Crystal  Space group  System  Functional  Cell volume per atom [Å³ per atom]  measured
brucite-type CdH2O2  -  -  LDA  9.1  CdH2O2 (Cm): volume = 9.85 Å³/atom (diffraction)
Sc3Al2N5  C2/m  +3% biaxial strain in the (100) plane  r²SCAN  10.7  -
N4 Nb1 Ta1 Ti2  P2/m, No. 10  -  GGA-PBE  10.2  -
ordered Sn0.5Ge0.25Si0.25  P-4m2, No. 115  -  LDA  27.0  -